Calculated properties

compound; symmetry; method; result; expt.
Li3CeAl6; P6/mmm, No. 191; PBE; cell volume per atom 19.1 Å^3/atom; -
YbMgO2; R-3m; LDA; cell volume per atom 11.1 Å^3/atom; -
Cs3Au3SbAs; R3m; r²SCAN; electronic contribution to the dielectric constant from r2SCAN 6.99; -
orthorhombic PdSe2; Pbca; optB88-vdW; net magnetization 0.00 μ_B/atom; -
Th2O2NH; P-4m2, No. 115; r²SCAN; formation energy per atom -2.82 eV per atom; -
HoOCl; R-3m; r²SCAN+rVV10; cell volume per atom 18.7 Å^3/atom; HoOCl (P4/nmm): volume 16.68 Å³/atom (diffraction)
PaSiN3; R-3c, No. 167; HSE06; computed energy gap 2.29 eV; -
CaWN2; P63/mmc, No. 194; r²SCAN; formation energy per atom -1.09 eV per atom; -
Cs2BeMn2Te4; P42/mcm, No. 132; HSE06; computed energy gap 2.74 eV; -
Os2CuSnSb4; I-42m, No. 121; r²SCAN; "shear modulus μ 7 GPa; E-modulus 20 GPa"; -
GdHfSn; Pnma; r²SCAN; net magnetization 2.89 μ_B/atom; -
KCuMnS2; Imma, No. 74; PBE; cell volume per atom 20.3 Å^3/atom; -
Na2CoFeO4; P2/m, No. 10; r²SCAN; "volumetric mass density 4.70 g/cc; E_hull (compound itself excluded from the hull) 53 meV atom⁻¹; cohesive energy 4.50 eV per atom"; -
KCr2F6; I-4m2, No. 119; r²SCAN+U; "volumetric mass density 3.33 g/cc; E_hull (compound itself excluded from the hull) 19 meV atom⁻¹"; -
Li5BiI2; P3m1; r²SCAN+rVV10; net magnetization 0.00 μ_B/atom; -
TiCuB; Cmcm, No. 63; PBE; net magnetization 0.00 μ_B/atom; -